Simulation summary

* NbWSi4 (Amm2): r2SCAN meta-GGA volume 14.2 Å³ per atom
* LaCu2Si2 (I4/mmm): DFT (PBE) lattice constant a 4.162 Å, lattice constant c 9.946 Å, density 6.210 g/cm³, mean distance to the nearest neighbour 2.587 Å [experimental value: a = 4.152, c = 9.932 Å (ThCr2Si2 type, powder, 300 K, X-ray diffraction)]
* InGaN2 (Pmn21), -2% biaxial strain in the (001) plane: DFT-LDA calculated band gap 0.40 eV [experimental value: In0.5Ga0.5N (alloy, wurtzite, P63mc): band gap 1.75 eV (film, 295 K, optical absorption)]
* Ti4HfCN4 (R3m), -2.25% isotropic strain within the (0001) plane: DFT-LDA density of states within about 0.2 eV of the Fermi level 0.334 states/eV per atom, energy relative to the unstrained cell 17.83 meV/atom, mean in-plane stress, positive in tension -13.57 GPa
* TiNiCuZn (P4mm): AM05 (remark: doubtful: it includes the strain energy of another functional's geometry) formation energy -0.21 eV per atom
* Li2GaAlGe2 (P-4m2): PBE+D3 calculated band gap 0.00 eV
* SnCSi (C2/m): DFT (PBEsol) mean distance from the C site to its 4 nearest neighbours 1.988 Å
* ω-Ta (P6/mmm): PET-OMAD-S (machine-learned potential) volume 18.0 Å³ per atom [experimental value: Ta (P-421m): volume 18.34 Å³/atom (diffraction)]
* Rb2AgTaS4 (Fddd), same cell size and shape as Cs2AgTaS4: r2SCAN meta-GGA hole mass (harmonic mean over directions) 1.762 m_e
* calcium zirconate (Cm), -2.4% isotropic strain within the (010) plane: DFT (PBEsol) (remark: doubtful) hole mass (harmonic mean over directions) 3.711 m_e
* InGaAlAs3 (Imm2): DFT (PBE) transverse speed of sound in a polycrystal 2.678 km/s, elastic Debye temperature 300.9 K
* Zr2MoN3 (Immm), at 12 GPa: r2SCAN meta-GGA lattice constant a 3.128 Å, lattice constant b 4.456 Å, lattice constant c 9.462 Å, density 8.070 g/cm³, mean distance to the nearest neighbour 2.203 Å, mean distance from the Zr site to its 6 nearest neighbours 2.216 Å
* SrSnTi2Se6 (P4/mmm): DFT (PBE) formation energy -0.89 eV per atom
* C3Si2 (R3m): GFN1-xTB (tight binding) calculated band gap 0.85 eV
* γ-TiCu (P4/nmm), at 10 GPa: EAM (force field) volume 13.7 Å³ per atom [experimental value: TiCu (P4/nmm) at ambient pressure: volume 14.22 Å³/atom (diffraction)]
* HgZnS2 (P3m1): DFT (PBEsol) hole mass (harmonic mean over directions) 0.172 m_e, shear modulus (Hill average) 22.43 GPa, Young's modulus (Hill average) 60.47 GPa, elastic constant C11 91.08 GPa, elastic constant C12 50.50 GPa